MgCu₅(1 0 0) [C2/m, No. 12], 15.5 Å slab by HSE06 hybrid DFT → calculated electronic band gap 0.00 eV
ordered Cs₀.₇₅Na₀.₂₅Te(0 1 0) [Immm, No. 71], 6.5 Å slab by HSE06 hybrid DFT → calculated electronic band gap 1.83 eV
CdMn2Br6 [P-31m], sheet, 2 layers by HISS → calculated electronic band gap 4.79 eV
Ta₅Ru₆Cu(0 0 1) [Immm, No. 71], 6.6 Å slab by rev-vdW-DF2 → calculated electronic band gap 0.00 eV
Sr2NiMoO6 [Fm-3m] by PBEsol+U → calculated electronic band gap 1.89 eV [measured: Sr2NiMoO6 (I4/m): band gap = 2.1 eV (nanostructure, optical absorption)]
TaNiP(1 0 0) [Pnma, No. 62], 6.0 Å slab by HISS → calculated electronic band gap 0.00 eV
SnPtO4 [Cmmm], (100) surface, 6.5 Å film by HSE06 hybrid DFT → calculated electronic band gap 1.76 eV
Rb2KNb3O9 [P3m1] by HSE06 hybrid DFT → calculated electronic band gap 4.13 eV
Y₄PdCu₂Zn(11-20) [R-3m, No. 166], 7.3 Å slab by r2SCAN meta-GGA → calculated electronic band gap 0.00 eV
MgCdZnTe₃(0 1 0) [Imm2, No. 44], 8.9 Å slab by HISS → calculated electronic band gap 2.95 eV
SrAg₂Te₂(10-11) [P-3m1, No. 164], 14.2 Å slab by HSE06 hybrid DFT → calculated electronic band gap 1.92 eV
Y₂Pt₂In₃(0 0 1) [C2/m, No. 12], 20.3 Å slab by DFT-LDA → calculated electronic band gap 0.00 eV
In2STe2 [Imm2], (100) surface, 6.5 Å film by rev-vdW-DF2 → calculated electronic band gap 1.42 eV
TlF₃(0 1 0) [Pnma, No. 62], 10.6 Å slab by HSEsol → calculated electronic band gap 3.39 eV
W3Mo2S7Se3 [Cm] by vdW-DF3-opt2 → calculated electronic band gap 0.89 eV
Sr₂Zn₃As₂O₂(1 0 0) [I4/mmm, No. 139], 8.1 Å slab by HSE06 hybrid DFT → calculated electronic band gap 1.18 eV
Hf₆ZnSn₂(10-10) [P-62m, No. 189], 6.6 Å slab by HSE06 hybrid DFT → calculated electronic band gap 0.00 eV
Zn₂InMg [P-1, No. 2] by DFT-LDA → calculated electronic band gap 0.00 eV
RuCoCu, thin film exposing the (10-10) face, thickness t ≈ 9 Å by r2SCAN meta-GGA → calculated electronic band gap 0.00 eV
TaNb₁₁(0 0 1) [Immm, No. 71], 4.9 Å slab by vdW-DF2 → calculated electronic band gap 0.00 eV
RuCoNi [C2/m], (100) surface, 15.7 Å film by HSE06 hybrid DFT → calculated electronic band gap 0.00 eV
AlVO₄ [Cmcm, No. 63] by HSE06 hybrid DFT → calculated electronic band gap 4.69 eV
ordered Ca₂AgIn₀.₅Ga₀.₅ [R-3m, No. 166] by HSE06 hybrid DFT → calculated electronic band gap 0.00 eV
CaP4 [P21/c] by r2SCAN+D3(BJ)-ATM → calculated electronic band gap 0.54 eV
TbRh₂B₂C [I4/mmm, No. 139] by DFT (PBEsol) → calculated electronic band gap 0.00 eV
HfPo(11-20) [P6₃/mmc, No. 194], 9.3 Å slab by HSE06 hybrid DFT → calculated electronic band gap 0.00 eV
PtCu₆(10-11) [R-3, No. 148], 12.9 Å slab by DFT (PBEsol) → calculated electronic band gap 0.00 eV
Zr₃Ir₂PdAl₃(10-10) [P-62m, No. 189], 6.2 Å slab by HISS → calculated electronic band gap 0.00 eV
Zn₆TeS₅ [P31m, No. 157] by OFR2 → calculated electronic band gap 1.79 eV
Cd2Zn3S3Se2 [Imm2], (100) surface, 4.0 Å film by HSE06 hybrid DFT → calculated electronic band gap 3.22 eV
HfPtZn [Cmcm, No. 63] by vdW-DF-cx → calculated electronic band gap 0.00 eV
Al(10-10) [R-3m, No. 166], 10.7 Å slab by HSE06 hybrid DFT → calculated electronic band gap 0.00 eV [measured: bulk Al (phase not stated): band gap = 0 eV (a metal, no gap)]